compound; space group; case; theory; volume [Å³ per atom]; experiment
Pb3Sn2TiO9; Pm; +1.6% biaxial strain in the (001) plane; DFT-PBEsol; 13.6; -
TiSiC₂; #8; biaxial ε_∥ = -1.2%, (001) plane; DFT-PBE; 11.7; -
ZnTlInO4; R3m; -; rVV10+U; 14.1; -
YScInN₃; #44; -; DFT-PBEsol; 12.7; -
CsI; Fm-3m; -; DFT (LDA); 52.5; CsI (Pm-3m): volume = 47.62 Å³/atom (diffraction)
TaNb₂N₃; #38; uniaxial strain ∥ [100]: -1.5%; PET-MAD-S 1.6 (machine-learned potential); 10.8; -
NaLaTi₂O₆; #225; -; MACE-MPA-0 (machine-learned potential); 11.9; -
CdZnSSe; #25; biaxial ε_∥ = +1.5%, (100) plane; MACE-MPA-0 (machine-learned potential); 25.3; -
Al₇Ga₂P₃As₆; #8; uniaxial strain ∥ [100]: -1.5%; DFT-PBEsol; 21.8; -
Ni2In-type Rb₂S; #194; -; DFT-PBEsol; 31.7; Rb2S (Fm-3m): volume = 37.31 Å³/atom (diffraction)
fergusonite YTaO₄; #15; -; DFT-PBEsol; 12.1; YTaO4 (P2/c): volume = 12.21 Å³/atom (diffraction)
AlBNP; #160; -; DFT-r2SCAN; 11.5; -
ordered Si₃.₅Ge₁.₅C₂; #160; at 1 GPa; GFN1-xTB (tight binding); 16.1; -
Li2BiSbO6; P4/m; -; DFT-PBEsol; 12.1; -
ordered Mg₀.₇₅Zn₀.₂₅O; #47; uniaxial strain ∥ [100]: -3%; rigid-ion Morse (force field); 9.3; -
Sn₂ZrTiO₆; #99; -; SevenNet-0 (machine-learned potential); 14.3; -
Cd2SSe; P3m1; +2.25% biaxial strain in the (0001) plane; DFT-PBEsol; 27.1; -
ScInGa₂O₆; #146; biaxial ε_∥ = -0.5%, (0001) plane; DFT (LDA); 10.5; -
Zr₃Si₃N₈; #174; -; DFT (LDA); 13.3; -
In2AlP2Sb; I-4m2; -; DFT (LDA); 25.9; -
scheelite-type LuVO4; I41/a; -; PET-OMAD-S (machine-learned potential); 11.3; LuVO4 (I41/amd): volume = 12.80 Å³/atom (298 K, diffraction)
vacancy-ordered double perovskite Cs₂PbCl₆; #225; -; PW91; 35.1; volume = 31.38 Å³/atom (diffraction)
ordered CdSe₀.₅Te₀.₅; #160; biaxial ε_∥ = +1%, (0001) plane; PET-OMAD-S (machine-learned potential); 31.5; -
BaO₆BrCl; #9; biaxial ε_∥ = +1.6%, (010) plane; DFT-PBEsol; 17.8; -